At the HSE06 level, Al5GaCo6 (Cmmm) shows a DOS near EF (about ±0.4 eV) of 0.269 states/eV per atom.
According to PET-OMat-S (machine-learned potential), Ir2FeCd (Fm-3m) has a Voigt–Reuss–Hill shear modulus of 55.50 GPa, a Young's modulus E in the Hill approximation of 152.3 GPa, a stiffness matrix element C11 of 230.3 GPa, a stiffness matrix element C12 of 181.5 GPa, a stiffness matrix element C44 of 95.32 GPa and a Poisson's ratio (Voigt–Reuss–Hill average) of 0.372.
At the HSE06 level, MgPbSSe (R3m) shows a calculated min. direct gap of 1.465 eV.
At the PBEsol level, NbCr5 (Cmmm) shows a DOS near EF (about ±0.2 eV) of 0.634 states/eV per atom.
According to MS2, PtBaTeS6 (P312) has a calculated min. direct gap of 0.971 eV.
As measured, unstrained ZnNa2Br4 (Pnma) has a volume of 29.81 Å³/atom (diffraction). At the PET-MAD-S 1.6 (machine-learned potential) level, ZnNa2Br4 (Cmmm) (+2% biaxial strain parallel to (001)) shows a V/N of 29.0 Å^3/atom.
At the PBEsol level, a free-standing 2D crystal of CrAsS4 (lattice fixed to that of CrPS4) shows a CBM depth below vacuum of 5.52 eV.
According to HSE06, InBiSe2 (Pm) (remark: doubtful: it includes the strain energy of another functional's geometry) has an energy difference ΔE with respect to the R3m arrangement having 40% dissimilar-atom pairs of 87.26 meV per atom.
At the WC level, BiSnPd2Au (P3m1) shows a V/N of 22.5 Å^3/atom.
According to PET-OMAD-S (machine-learned potential), matlockite-type CaFCl (+2.4% equibiaxial strain in (001), other strain components zero) has a lowest zone-center optical phonon frequency (negative if imaginary) of 113.3 1/cm.
According to WC, MnPb4Se2Te3 (I4mm) (+2.4% biaxial strain parallel to (001)) (remark: not the ground state) has a maximum atom-resolved spin moment of 4.622 Bohr magnetons.
At the MS1 level, AlIrTcTa (P-43m) shows a V/N of 14.7 Å^3/atom.